Simulation summary

We ran GW (G0W0@PBE) on GaAlN₂ (#166) (pressure: 12 GPa) and found that its computed band gap is 4.11 eV. We ran DFT-PBEsol on AlBN₂ (#160) (uniaxial strain ∥ [0001]: +1%, transverse dimensions constant) (remark: doubtful) and found that its hole mass (harmonic mean over directions) is 0.695 m_e. We ran DFT (LDA) on In₂PAs (#156) and found that its bulk modulus is 65 GPa. We ran DFT-PBEsol on Ta₅MoC₆ (#12) (strained +5.4% in shear between [010] and [001]) and found that its density of states within about 0.4 eV of the Fermi level is 0.347 states/eV per atom, its energy relative to the unstrained cell is 22.06 meV/atom and its shear stress is 12.01 GPa. We ran AM05 on CuAu-I ordered InGaAs₂ (#115) (uniaxial strain ∥ [110]: +3%, transverse dimensions constant) and found that its energy relative to the unstrained cell is 5.986 meV/atom and its uniaxial stress, positive in tension is 2.552 GPa. When a 2D sheet of WZrS₄ (uniaxial strain of -1% in the sheet plane, transverse to the shortest primitive vector) is calculated with DFT-PBE, the lattice constant a is 3.346 Å, the lattice constant b is 5.864 Å, the mean distance to the nearest neighbour is 2.457 Å, the height between the outermost atoms is 3.225 Å, the shortest distance from S to its first shell of neighbours is 2.443 Å and the longest distance from S to its first shell of neighbours is 2.616 Å. When MnVC₂ (#187) is calculated with DFT-PBEsol, the lattice constant a is 2.685 Å, the lattice constant c is 5.283 Å, the density is 6.541 g/cm³, the mean distance to the nearest neighbour is 2.009 Å, the shortest distance from Mn to its first shell of neighbours is 1.980 Å and the longest distance from Mn to its first shell of neighbours is 1.980 Å. When La₂PbZrO₆ (#148) is calculated with SevenNet-0 (machine-learned potential), the volume is 16.8 Å³ per atom. We ran MACE-MPA-0 (machine-learned potential) on LiCu2F5 (Cmcm) (-1.2% uniaxial strain along [001]) and found that its volume is 12.7 Å³ per atom. When Sn₃SiGe₄ (#156) ((112̄0)-plane biaxial strain: -1.5%) is calculated with DFT-PBE (remark: doubtful), the energy relative to the unstrained cell is 2.311 meV/atom. We ran rVV10 on Mo₂S₂SeTe (#156) and found that its energy of formation is -0.63 eV per atom. As measured, InSe (3-layer polytype, R3m) has a bulk modulus of 24 GPa (single crystal, single-crystal X-ray diffraction under pressure). We ran PET-MAD-S 1.6+D3(BJ) (machine-learned potential) on ε-InSe (P-6m2) and found that its bulk modulus is 29 GPa. When Mg₄CdZnO₆ (#10) (pressure: 4 GPa) is calculated with HSE06@PBE, the computed band gap is 4.23 eV. When AgCuAu₂Sn₂ (#63) ((001)-plane biaxial strain: -1.2%) is calculated with DFT-r2SCAN, the volume is 19.0 Å³ per atom. We ran EAM (force field) on AuNi₂ (#139) (remark: without LO-TO splitting) and found that its top optical phonon is 221 cm⁻¹. As measured, Ni2MnIn (Fm-3m) has a volume of 13.96 Å³/atom (diffraction). We ran SevenNet-0 (machine-learned potential) on Ni₂MnIn (#123) and found that its volume is 14.1 Å³ per atom.